First-principles data

Q: What does r2SCAN meta-GGA give for Sn2Rh (space group Cmce)?
A: The volume per atom is 21 Å3/atom.
In the lab, Sn2Rh (I4/mcm) shows a volume of 19.37 Å³/atom (diffraction).

Task: estimate the PET-OMat-S (machine-learned potential) result for Al2CuNi (space group Imm2).
Answer: volume per atom 13 Å3/atom

Q: What does DFT (PBEsol) give for FePdMn2N (space group P4/mmm)?
A: The volume per atom is 11 Å3/atom.

Q: What does r²SCAN+rVV10 give for In2Co (space group Fddd) (at 5 gigapascals)?
A: The volume per atom is 17 Å3/atom.
Measurements on In2Co (Fddd) at ambient pressure find a volume of 18.46 Å³/atom (diffraction).